- Ti5CuBi3 (P63/mcm): DFT (r2SCAN) shear modulus 63 GPa, Young's modulus 158 GPa
- AlNb3O6 (P6322): r²SCANh net moment 0.00 μB per atom
- Nb3Si (I-4): DFT (r2SCAN) net moment 0.00 μB per atom
- Ti3SeS5 (Pmn21): DFT (r2SCAN) electronic permittivity by r2SCAN 18.04
- Zr2TiS3Cl3 (P-1): r²SCAN+rVV10 bulk modulus 36 GPa
- Ta2VMn3 (P-3m1): DFT (r2SCAN) volume 13.3 Å³ per atom
- CoRhIrS4 (Imma): r²SCAN+rVV10 density 6.79 g/cm³, energy above competing phases 4 meV/atom, cohesive energy 4.95 eV/atom
- Mg3CdPo4 (I-42m): r²SCAN+rVV10 energy of formation -0.62 eV per atom
- MgCd3Sb8 (C222), temperature: 300, bands: hse06, carriers: holes, doping: 19: r²SCAN's bands fitted to HSE06's (with spin-orbit coupling) band gap of the bands used, in HSE06 with spin-orbit coupling 0.62 eV
- Ti4C3S (P63/mmc): DFT (r2SCAN) resistivity at 300 K of a square wire 8 nm wide in r2SCAN, with any correction for spin-orbit coupling 67.3 μΩ cm, Drude lifetime of the electrons at 300 K in r2SCAN, with any correction for spin-orbit coupling 38.3 fs, phonon-limited resistivity at 77 K by Ziman's formula in r2SCAN, with any correction for spin-orbit coupling 1.43 μΩ cm, plasma energy in r2SCAN, with any correction for spin-orbit coupling 2.06 eV, rise of the phonon-limited resistivity with temperature at 300 K in r2SCAN, with any correction for spin-orbit coupling 0.487 % per K, ratio of the highest to the lowest resistivity by direction in r2SCAN, with any correction for spin-orbit coupling 1.10
- beta-Y2Si2O7 (C2/m), temperature: 300: DFT (r2SCAN) lattice thermal conductivity in its best direction at 300 K by the Boltzmann equation in r2SCAN 10.79 W/(m K), mean lattice thermal conductivity with one isotope of each element at 300 K by the Boltzmann equation in r2SCAN 8.51 W/(m K), share of the heat-carrying phonons' scattering that is by four-phonon collisions at 300 K by the Boltzmann equation in r2SCAN 14.9 %, free path beyond which half of the heat is carried at 300 K by the Boltzmann equation in r2SCAN 38.8 nm, lattice thermal conductivity along a at 300 K by the Boltzmann equation in r2SCAN 10.77 W/(m K), lattice thermal conductivity along b at 300 K by the Boltzmann equation in r2SCAN 6.34 W/(m K) [measured: thermal conductivity 6.3 W/(m K) (polycrystal, 295 K, steady-state thermoreflectance)]
- YbIr4Ge2P10 (C2/m): hybrid DFT (HSE06) calculated least direct gap 0.31 eV
- NaLuO2 (R-3m): DFT (r2SCAN) net moment 0.00 μB per atom
- Mg5Ag2Sb4 (Cmm2): DFT (r2SCAN) calculated band gap 0.87 eV
- Fe2Co (P4/mmm): DFT (r2SCAN) net moment 2.42 μB per atom
- BeIn2S4 (Pnma): DFT (r2SCAN) shear modulus 33 GPa, Young's modulus 86 GPa